DFT results

[HSE] SnSSe (P63mc), neutral S interstitial, under +1.6% of biaxial strain in the (0001) plane (on the ordered crystal's own axes), 24-atom cell: theoretical widest gap near the Fermi level = 0.660 eV, theoretical gap between filled and empty levels = 0.660 eV; vs measured: SnSSe (alloy, P-3m1): band gap 1.59 eV (nanostructure, diffuse reflectance)